Q: What does DFT-r2SCAN give for Ca2PdPt3Sn4 (P-4m2)?
A: The volume per atom is 22.3 Å³/atom.

Task: estimate the r2SCAN+U+rVV10 result for Cs₂MnInCl₆ (R-3m, rhombohedral).
Answer: volume per atom 29.4 Å³/atom

Task: estimate the DFT-r2SCAN result for Ti₂PdIn (P4/mmm, tetragonal).
Answer: volume per atom 17.4 Å³/atom

Q: What does DFT-r2SCAN give for Sr14CaLa (P4/mmm)?
A: The volume per atom is 54.9 Å³/atom.

Task: estimate the DFT-r2SCAN result for Sc₂PdGa₉ (P4/mmm, tetragonal).
Answer: volume per atom 16.6 Å³/atom

In experiments on SrPtSn (Pnma), the volume is 23.97 Å³/atom (diffraction).
Q: What does DFT-r2SCAN give for SrPtSn (C2/m, monoclinic)?
A: The volume per atom is 26.7 Å³/atom.

Task: estimate the DFT-r2SCAN result for Fe₂IrGe (F-43m, cubic).
Answer: volume per atom 12.9 Å³/atom

Task: estimate the DFT-r2SCAN result for Ca2Pt3ZnSn4 (P-4m2).
Answer: volume per atom 22.3 Å³/atom

Q: What does DFT-r2SCAN give for Sc₂V₃Si₄ (P4₁2₁2, tetragonal)?
A: The volume per atom is 14.8 Å³/atom.

Task: estimate the DFT-r2SCAN result for Cs₂CuHgF₆ (I4/mmm, tetragonal).
Answer: volume per atom 17.7 Å³/atom

Task: estimate the DFT-r2SCAN result for SrAl2Sn2 (P-3m1).
Answer: volume per atom 28.1 Å³/atom

Q: What does DFT-r2SCAN give for ordered Sr₀.₅Ca₀.₅Hf₀.₅Ti₀.₅O₃ (F-43m, cubic)?
A: The volume per atom is 12.7 Å³/atom.

In the lab, Y2Zn17 (R-3m) shows a volume of 16.07 Å³/atom (diffraction).
Q: What does DFT-r2SCAN give for Y₂Zn₁₇ (R-3m, rhombohedral)?
A: The volume per atom is 15.4 Å³/atom.

Task: estimate the DFT-r2SCAN result for IrAg2Zn5 (I4/mmm).
Answer: volume per atom 14.6 Å³/atom

Task: estimate the r2SCAN+rVV10 result for Ta₂Se₉ (C2/c, monoclinic).
Answer: volume per atom 25.8 Å³/atom

Task: estimate the r2SCAN+rVV10 result for LiHI (C2/m, monoclinic).
Answer: volume per atom 26.0 Å³/atom

Q: What does DFT-r2SCAN give for K₃PtH₅ (P4/mbm, tetragonal)?
A: The volume per atom is 17.2 Å³/atom.

Q: What does DFT-r2SCAN give for Ba2RuPdGa6 (R-3m)?
A: The volume per atom is 22.3 Å³/atom.

Q: What does DFT-r2SCAN give for Pd₆AlSn (P4/mmm, tetragonal)?
A: The volume per atom is 15.3 Å³/atom.

Task: estimate the DFT-r2SCAN result for Au₈Sn₂Ge (C2/m, monoclinic).
Answer: volume per atom 20.6 Å³/atom

Task: estimate the DFT-r2SCAN result for YNbB₄ (P6/mmm, hexagonal).
Answer: volume per atom 10.4 Å³/atom

Task: estimate the DFT-r2SCAN result for Ba₂PrRuO₆ (C2/m, monoclinic).
Answer: volume per atom 15.6 Å³/atom

Task: estimate the r2SCAN+U result for Rb₂GaPu₃O₁₂ (C2/m, monoclinic).
Answer: volume per atom 16.9 Å³/atom

Task: estimate the r2SCAN+rVV10 result for Ba₃Au (Cmcm, orthorhombic).
Answer: volume per atom 46.4 Å³/atom

Q: What does DFT-r2SCAN give for Cm₂GeMoO₈ (I-4, tetragonal)?
A: The volume per atom is 12.8 Å³/atom.

Task: estimate the DFT-r2SCAN result for CaFe₂AsP (I4mm, tetragonal).
Answer: volume per atom 17.4 Å³/atom

Q: What does DFT-r2SCAN give for Rh₃Ir₃Pt (R-3, rhombohedral)?
A: The volume per atom is 14.1 Å³/atom.

Task: estimate the DFT-r2SCAN result for Ba₄Pd₅As₅ (Cmcm, orthorhombic).
Answer: volume per atom 24.1 Å³/atom

Task: estimate the r2SCAN+rVV10 result for Y₈GeAs₃Te₄ (R-3m, rhombohedral).
Answer: volume per atom 26.8 Å³/atom

Q: What does DFT-r2SCAN give for MgRhZn4 (Pmma)?
A: The volume per atom is 15.2 Å³/atom.

Task: estimate the DFT-r2SCAN result for Ti₂VNiIr₂Al₂ (P-4m2, tetragonal).
Answer: volume per atom 14.0 Å³/atom

Task: estimate the DFT-r2SCAN result for V₄Ir₅Ga (P4/mmm, tetragonal).
Answer: volume per atom 13.8 Å³/atom